Computed values

r2SCAN gives scheelite-type MoBaO4 (space group I4_1/a) a mean atomic volume of 16.8 Å³/atom. Experimentally, it has a volume of 16.67 Å³/atom (298 K, diffraction).